r²SCAN+rVV10 gives PbCaBr4 (space group P2/m) an average volume per atom of 33.7 Å³ per atom.
r²SCAN gives TiV3C2As2 (space group P3m1) a second-order elastic constant C11 of 353 GPa, a second-order elastic constant C12 of 119 GPa, a second-order elastic constant C13 of 140 GPa, a second-order elastic constant C33 of 364 GPa, a second-order elastic constant C44 of 176 GPa and a second-order elastic constant C14 of -4.6 GPa.
r²SCAN predicts that Hf6ScN8 (space group Fm-3m) has a second-order elastic constant C11 of 545 GPa, a second-order elastic constant C12 of 109 GPa and a second-order elastic constant C44 of 166 GPa.
r²SCAN predicts that In3IrRh2Y3 (space group P-62m) has a minimum Ir–In interatomic distance of 2.76 Å, a minimum Rh–In interatomic distance of 2.81 Å and a minimum Y–Rh interatomic distance of 3.01 Å.
HSE predicts that SnBeAg2Se4 (space group I-42m) has a calculated minimum direct band gap of 0.73 eV, a calculated energy gap including spin-orbit interaction of 0.63 eV and a calculated minimum direct band gap with spin-orbit coupling of 0.63 eV.
r²SCAN+U predicts that Rb2MnSnO4 (space group I-4) has a Sn 5p orbital occupancy per atom of 1.0, a mean energy of the filled tin 5p states measured from the valence band edge of -4.10 eV, an O 2p orbital occupancy per atom of 5.2 and a mean energy of the filled oxygen 2p states measured from the valence band edge of -2.90 eV.
r²SCAN+U gives UKCl6 (space group C2) an average volume per atom of 36.0 Å³ per atom.
r²SCAN predicts that SrMgRh (space group Pnma) has a compression modulus of 51 GPa.
r²SCAN+U gives IrMnBaO6 (space group P312) an electron band mass of 6.50 m₀.
r²SCAN+SOC gives Ba3TeSe2 (space group Immm) a valence-band ΔSO of 0.60 eV, a valence-band spin-splitting energy of 0.00 meV, a valence-band spin-splitting constant of 0.00 eV Å, a conduction-electron spin splitting of 0.00 meV and a coefficient α of the linear-in-k spin splitting in the conduction band of 0.00 eV Å.
r²SCAN predicts that Ca2Au3Al2 (space group Cmcm) has a compression modulus of 80 GPa.
r²SCAN predicts that Ag2Mg2Ca (space group I4/mmm) has a mean net atomic charge of Ca from Bader analysis of 1.42 e, a mean net atomic charge of Mg from Bader analysis of 1.34 e and a mean net atomic charge of Ag from Bader analysis of -2.05 e.
r²SCAN+rVV10 gives ZrCu3NaTe4 (space group P-43m) an E_f of -0.48 eV per atom.
r²SCAN gives Ag3KCs4F12 (space group I4/mmm) a total magnetic moment per atom of 0.00 Bohr magnetons per atom.
r²SCAN gives La6AuGa (space group I4/mmm) a bandwidth of hyperbolic dispersion of 0.00 eV and an average interband ε₂ between 800 and 2500 nm of 58.
r²SCAN predicts that ε-Fe3Ge has an interband contribution to ε2 at 3 eV of 14 and an interband contribution to ε2 at 5 eV of 8.4.
r²SCAN predicts that TlPd2Li (space group I4/mmm) has a minimum Li–Pd interatomic distance of 2.80 Å and a minimum Pd–Tl interatomic distance of 2.80 Å.
r²SCAN predicts that FeNbSc (space group Amm2) has a calculated band gap of 0.00 eV.
r²SCAN+rVV10 predicts that Zr3I2Br4 (space group P3m1) has a Zr 4d orbital occupancy per atom of 3.0, a mean energy of the filled zirconium 4d states measured from the valence band edge of -2.79 eV, an I 5p orbital occupancy per atom of 5.1, a mean energy of the filled iodine 5p states measured from the valence band edge of -4.66 eV, a Br 4p orbital occupancy per atom of 5.2 and a mean energy of the filled bromine 4p states measured from the valence band edge of -5.66 eV.
r²SCAN+U predicts that SrNiTiP3O12 (space group R3) has a second-order elastic constant C15 of 2.4 GPa.
HSE gives Cs3PdH7 (space group P4/mbm) a calculated band gap of 2.99 eV.
r²SCAN+rVV10 gives Cu(O2)F (space group C2221) a principal component of the electric field gradient at the copper site of -9.02 ×10²¹ V/m², an EFG asymmetry (Cu) of 0.19, an abs(CQ) for Cu of 48.0 MHz, a highest pure quadrupole resonance frequency of copper of 24.1 MHz, a principal component of the electric field gradient at the oxygen site of 20.6 ×10²¹ V/m² and an EFG asymmetry (O) of 0.60.
r²SCAN gives SmPmNa2S4 (space group P2/m) an electron band mass of 0.56 m₀.
HSE gives C13H11N (space group Pc) a calculated band gap of 3.08 eV.
r²SCAN predicts that InMg3Ca2 (space group R-3m) has an abs(CQ) for Mg of 1.51 MHz, a highest pure quadrupole resonance frequency of magnesium of 0.447 MHz, a principal component of the electric field gradient at the indium site of 3.38 ×10²¹ V/m², an EFG asymmetry (In) of 0.00, an abs(CQ) for In of 63.0 MHz and a highest pure quadrupole resonance frequency of indium of 10.5 MHz.
r²SCAN predicts that Al3PtIrNiZr3 (space group P-6) has an average interband ε₂ between 800 and 2500 nm of 29.
r²SCAN+rVV10 predicts that HgNa2I4 (space group Fd-3m) has a principal component of the electric field gradient at the sodium site of 0.22 ×10²¹ V/m², an EFG asymmetry (Na) of 0.00, an abs(CQ) for Na of 0.554 MHz, a highest pure quadrupole resonance frequency of sodium of 0.277 MHz, a principal component of the electric field gradient at the mercury site of 0.00 ×10²¹ V/m² and a principal component of the electric field gradient at the iodine site of 46.7 ×10²¹ V/m².
r²SCAN gives Sr2PuHfN4 (space group P2/m) a mean net atomic charge of Sr from Bader analysis of 1.41 e, a mean net atomic charge of Pu from Bader analysis of 1.98 e, a mean net atomic charge of Hf from Bader analysis of 2.35 e and a mean net atomic charge of N from Bader analysis of -1.79 e.
r²SCAN predicts that Ag2N11H3 (space group P2_1/c) has an average volume per atom of 12.0 Å³ per atom. When it is measured, the volume is 12.06 Å³/atom (220 K, diffraction).
r²SCAN+rVV10 predicts that LiAl2(OH)6Cl (space group P63/mcm) has an effective mass of electrons in the (001) plane of 0.53 m₀ and a c-axis electron effective mass of 0.60 m₀.
r²SCAN gives GaIr4MgSc2 (space group P4/mmm) a ⟨V_Bader⟩(Sc) of 9.0 Å3, a ⟨V_Bader⟩(Mg) of 4.9 Å3, a ⟨V_Bader⟩(Ir) of 22.1 Å3 and a ⟨V_Bader⟩(Ga) of 11.3 Å3.
r²SCAN predicts that Rb3NaB2O6 (space group P-3m1) has a minimum B–O interatomic distance of 1.36 Å, a minimum Na–O interatomic distance of 2.51 Å and a minimum Rb–O interatomic distance of 2.85 Å.